DFT results

Crystal	Space group	Case	Functional	Néel point calculated by the linear-response method [K]	measured
CrBaS2	P4/nmm	-	r²SCAN linear response, Monte Carlo	388	-
NiLiS2	I-42d	-	r²SCAN linear response, Monte Carlo	473	-
CuMnWS4	P-42c	transition: Néel	r²SCAN linear response, Monte Carlo	165	-
CoKO2	I-42d	transition: Néel	r²SCAN linear response, Monte Carlo	792	-
La2CuO4 (lanthanum copper oxide)	Cmce	transition: Néel	r²SCAN linear response, Monte Carlo	247	Néel temperature = 300 K (approximate)
alpha-manganese monotelluride	-	-	r²SCAN linear response, Monte Carlo	388	Néel temperature = 310 K (NiAs (B8_1) type, abrupt slope change; susceptibility maximum near 325 K, magnetic susceptibility)
distorted infinite-layer FeCaO2	-	-	r²SCAN linear response, Monte Carlo	402	Néel temperature = 420 K
FeCu4BiPbS6	Pmc21	-	r²SCAN linear response, Monte Carlo	208	-
CsFeO2	Cmce	transition: Néel	r²SCAN linear response, Monte Carlo	464	-
NbCuBa2O6	Fm-3m	transition: Néel	r²SCAN linear response, Monte Carlo	227	-
Os2CaO6	P-31m	transition: Néel	r²SCAN linear response, Monte Carlo	332	-
FeF4 (iron(IV) fluoride)	I4/mmm	-	r²SCAN linear response, Monte Carlo	41	-
Li2NiVO4	Cm	-	r²SCAN linear response, Monte Carlo	178	-
MnBa2TeO6	Fm-3m	transition: Néel	r²SCAN linear response, Monte Carlo	40	Néel temperature = 20 K
Ni2K3Br4Cl3	Immm	-	r²SCAN linear response, Monte Carlo	316	-
Tl2NiPdF6	P4/mmm	transition: Néel	PBE+U linear response, Monte Carlo	452	-
FeMnRbF6	Pmmm	-	r²SCAN linear response, Monte Carlo	401	-
perovskite potassium trifluoronickelate	-	-	r²SCAN linear response, Monte Carlo	295	Néel temperature = 246 K (perovskite, single crystal)
NiZnK2F6	P4/mmm	-	r²SCAN linear response, Monte Carlo	55	-
VTiO3	R3c	-	r²SCAN linear response, Monte Carlo	270	-
Mn2LuTe5	P4/nmm	transition: Néel	PBE+U linear response, Monte Carlo	257	-
Fe2BaSe4	I4/m	transition: Néel	r²SCAN linear response, Monte Carlo	403	-
KOsO4	I41/a	transition: Néel	r²SCAN linear response, Monte Carlo	29	-
NH4FeS2	C2/m	transition: Néel	PBE linear response, Monte Carlo	232	-